First-principles data

- Ca$_3$PbF$_8$ in Pm$\bar{3}$m: DFT-HSE06 mean atomic volume 14.6 A^3/atom
- PdAgC$_4$N$_4$ in Cmcm: r2SCAN+rVV10 mean atomic volume 17.3 A^3/atom
- WPt$_4$ in I4/m: DFT (LDA) mean atomic volume 14.8 A^3/atom
- OsGa$_3$ in P4$_2$/mnm: DFT-PBEsol mean atomic volume 17.7 A^3/atom
- ilmenite-type ZnTiO$_3$: DFT (LDA) mean atomic volume 10.0 A^3/atom
- In$_2$Ga$_3$BP$_6$ in Pmm2: PET-MAD-S 1.6 (machine-learned potential) mean atomic volume 20.3 A^3/atom
- Pt$_2$AgGa in Fmmm: r2SCAN+D3(BJ)-ATM mean atomic volume 15.2 A^3/atom
- GeS$_2$ in P4$_2$/nmc: r2SCAN+D3(BJ) mean atomic volume 22.1 A^3/atom; vs lab value: GeS2 (I-42d): volume = 22.88 Å³/atom (diffraction)